First-principles data

Crystal	Space group	Case	measured	Method	Remark	Result
Ti2InC	P63/mmc	-	-	r2SCAN	-	mean atomic volume 15.0 Å³/atom
MoCu2Al	F-43m	-	-	LDA	-	total magnetic moment per atom 0.00 μB per atom
rhombohedral sodium indate (NaInO2)	R-3m, No. 166	-0.5% uniaxial strain along [0001]	-	LDA	doubtful	mh* (harmonic average over directions) 1.414 m_0
B3 beryllium selenide	-	-2.25% biaxial strain in the (001) plane, other dimensions held	unstrained BeSe (zincblende, F-43m): smallest direct gap = 5.5 eV (direct gap at zone centre)	HSE06@PBE	-	theoretical lowest direct band-gap energy E_dir 5.826 eV
trigonal Al3AsSb2	P3m1, No. 156	-1.5% uniaxial strain along [0001]	-	PBEsol	-	unit cell dimension a 4.263 angstrom; unit-cell edge length c 10.26 angstrom; density 4.106 g/cm^3; mean nearest-neighbor separation 2.557 angstrom; minimum distance from Al to its nearest neighbors 2.452 angstrom; d_max from Al to its first coordination shell 2.646 angstrom
tetragonal VZr2CN2	I4mm, No. 107	-	-	MACE-MPA-0 (machine-learned potential)	-	ΔHf -1.17 eV/atom
TiTaRu2	P4/mmm	-	-	r2SCAN	-	unit cell dimension a 3.105 angstrom; unit-cell edge length c 6.257 angstrom; density 11.86 g/cm^3; mean nearest-neighbor separation 2.683 angstrom
C15 ZrMo2	Fd-3m, No. 227	+2.4% biaxial strain in the (001) plane	-	PET-OMat-S (machine-learned potential)	-	energy relative to the unstrained structure 13.84 meV per atom; average in-plane stress (tensile positive) 4.909 GPa
trigonal HfSiC2	P3m1, No. 156	-2.4% uniaxial strain along [1-100]	-	PBEsol	-	polycrystalline P-wave velocity 5.852 km/s; aggregate shear-wave velocity VS 2.786 km/s; Debye temperature (elastic) 397.6 K
B2 nickel beryllide	-	-	Young's modulus = 186 GPa (B2)	PET-OMAD-S (machine-learned potential)	-	Hill-averaged shear modulus GH 86.41 GPa; E_VRH 223.1 GPa; stiffness matrix element C11 236.6 GPa; stiffness matrix element C12 148.7 GPa; stiffness matrix element C44 135.5 GPa; ν_VRH 0.291
rock-salt titanium mononitride	-	-	volume = 9.51 Å³/atom (diffraction)	MEAM (force field)	-	mean atomic volume 9.5 Å³/atom
zinc-blende ZnS	F-43m, No. 216	+2.4% biaxial strain in the (001) plane	unstrained ZnS (cubic, F-43m): density = 4.088 g/cm³ (single crystal, 298 K)	PBEsol	-	density 4.154 g/cm^3; mean nearest-neighbor separation 2.332 angstrom; minimum distance from Zn to its nearest neighbors 2.332 angstrom; d_max from Zn to its first coordination shell 2.332 angstrom
zinc-blende CdTe	F-43m	+0.75% biaxial strain in the (111) plane	-	PBEsol	-	energy relative to the unstrained structure 0.747 meV per atom; average in-plane stress (tensile positive) 0.551 GPa
rock-salt sodium iodide	-	at 2 GPa	NaI (Fm-3m) at ambient pressure: band gap = 5.9 eV	GW (G0W0 from PBE)	-	theoretical lowest direct band-gap energy E_dir 5.860 eV
trigonal YScGaN3	P3m1, No. 156	-	-	PBEsol	-	mh* (harmonic average over directions) 0.618 m_0; Hill-averaged shear modulus GH 81.16 GPa; E_VRH 213.9 GPa; stiffness matrix element C11 348.5 GPa; stiffness matrix element C12 140.5 GPa
face-centered cubic iridium	-	+1.2% uniaxial strain along [001]	unstrained Ir (Fm-3m): density = 22.5 g/cm³ (given as specific gravity)	PBEsol	-	density 22.60 g/cm^3; mean nearest-neighbor separation 2.700 angstrom; minimum distance from Ir to its nearest neighbors 2.700 angstrom; d_max from Ir to its first coordination shell 2.720 angstrom; ⟨ε⊥⟩ -0.322 %